First-principles data

Q: What does PET-MAD-S 1.6+D3(BJ) (machine-learned potential) give for SSeSn (space group #164)?
A: The V/N is 24.4 Å3/atom.

Q: What does DFT (PBEsol) give for Al2CoPt (space group #225)?
A: The V/N is 13.0 Å3/atom.

Q: What does DFT (PBE) give for ordered Zr0.25Hf0.75O2 (space group #115)?
A: The V/N is 14.4 Å3/atom.

Task: estimate the LAK result for O3PbZr (space group #38) ((001)-plane biaxial strain: +0.8%).
Answer: V/N 15.3 Å3/atom
Experimentally, unstrained O3PbZr (Amm2) has a volume of 14.36 Å³/atom (diffraction).

Q: What does PET-OMat-S (machine-learned potential) give for AlO6RuY2 (space group #225)?
A: The V/N is 11.1 Å3/atom.

Q: What does PBE+D4 give for Al2In2PAs2Sb (space group Pmm2)?
A: The V/N is 26.3 Å3/atom.

Q: What does revPBE give for ordered Sn0.5Ge0.5 (space group #194) (at 6 GPa)?
A: The V/N is 22.9 Å3/atom.

Task: estimate the DFT-LDA result for O6SbSr2Ta (space group #87).
Answer: V/N 13.8 Å3/atom

Task: estimate the DFT (PBE) result for AsGa4P2Sb (space group #8).
Answer: V/N 23.7 Å3/atom

Q: What does PET-MAD-S 1.6 (machine-learned potential) give for NbO5Ta (space group #10)?
A: The V/N is 17.9 Å3/atom.

Q: What does DFT (PBEsol) give for ordered MgS0.25Se0.75 (space group #9)?
A: The V/N is 25.2 Å3/atom.

Q: What does PET-OMat-S (machine-learned potential) give for AlGaO3 (space group #161)?
A: The V/N is 9.4 Å3/atom.